Simulation summary

1. trigonal Sn$_{4}$S$_{7}$Se (P3m1): SevenNet-l3i5+D3(BJ) (machine-learned potential) lowest optical phonon at the zone centre (negative if imaginary) 15.78 cm⁻¹
2. GaAlP2 (P-4m2), +1% biaxial strain in the (001) plane: r2SCAN meta-GGA energy relative to the unstrained cell 1.732 meV/atom, mean in-plane stress, positive in tension 1.393 GPa
3. tetragonal RuZrSr$_{2}$O$_{6}$ (I4/m), +1% (001) biaxial strain: DFT (PBEsol) density of states within about 0.2 eV of the Fermi level 0.261 states/eV per atom, spin polarisation near the Fermi level -93.67 %, largest spin moment on one atom 1.060 μB, energy relative to the unstrained cell 2.447 meV/atom, mean in-plane stress, positive in tension 3.236 GPa
4. B2 rubidium bromide, +0.75% axial strain in the [110] direction: DFT (PBEsol) volume 33.9 Å³/atom; vs expt.: unstrained RbBr (Fm-3m): volume = 40.65 Å³/atom (diffraction)
5. wurtzite zinc(II) selenide (P6$_{3}$mc): DFT (PBE) volume 24.3 Å³/atom; vs expt.: volume = 22.39 Å³/atom (diffraction)
6. Si3C (R3m): DFT (PBE) volume 14.8 Å³/atom
7. ErZnPb (F-43m), +1.5% biaxial strain in the (001) plane: DFT-LDA (remark: not the ground state) net magnetic moment 0.74 μB/atom
8. Bi2IrFeO6 (P4mm): DFT (PBE) volume 13.5 Å³/atom
9. Hf2TaMoSi4 (Pmm2): SevenNet-l3i5 (machine-learned potential) (remark: doubtful: it relaxed to a cell whose proportions differ from the given one's by over 8%) lowest optical phonon at the zone centre (negative if imaginary) 56.37 cm⁻¹
10. diamond (carbon), -1% (001) biaxial strain: MEAM (force field) energy relative to the unstrained cell 2.183 meV/atom, mean in-plane stress, positive in tension -6.253 GPa
11. NbRuB (P-62m): r2SCAN meta-GGA density of states within about 0.2 eV of the Fermi level 0.623 states/eV per atom
12. cubic FeInO$_{3}$ (Pm$\bar{3}$m): DFT (PBE) net magnetic moment 0.59 μB/atom
13. CdZn4SSe4 (Imm2): PBEsol+D3 formation energy -0.60 eV/atom
14. tetragonal ZrGeO$_{4}$ (zirconium germanate) (P4/nbm): TASK mean electron effective mass 1.22 m_e
15. GeS (germanium monosulfide), two-dimensional crystal: WC electron affinity 3.44 eV
16. trigonal SnCdCu$_{2}$O$_{4}$ (P$\bar{3}$m1), +1.5% biaxial (0001) strain at constant perpendicular cell length: DFT-LDA net magnetic moment 0.07 μB/atom
17. orthorhombic ZnHgMgTe$_{3}$ (Imm2), +2% axial strain in the [010] direction: DFT (PBEsol) mean electron effective mass 0.07 m_e
18. cubic V$_{3}$Sb (Pm$\bar{3}$n), at the lattice parameters of Ti$_{3}$Sb: DFT (PBE) (remark: doubtful) density of states within about 0.2 eV of the Fermi level 0.798 states/eV per atom
19. C16 NiZr$_{2}$, +1.6% (001) biaxial strain: DFT (PBE) strain normal to the (001) plane -1.685 %
20. MoTe2, sheet: PET-MAD-S 1.6 (machine-learned potential) formation energy -0.29 eV/atom
21. cubic MoSBr (F$\bar{4}$3m): DFT (PBEsol) calculated band gap 0.70 eV
22. Ta2O5 (Cmmm), +1.6% uniaxial strain along [100]: DFT (PBEsol) hole mass (harmonic mean over directions) 2.174 m_e
23. tetragonal Sr$_{4}$As$_{2}$O (I4/mmm), +3% axial strain in the [110] direction: revPBE energy relative to the unstrained cell 5.773 meV/atom, uniaxial stress, positive in tension 2.099 GPa
24. Sr4RuIrO8 (C2/m), -3% biaxial strain in the (010) plane, other dimensions held: DFT (PBEsol) calculated band gap 0.00 eV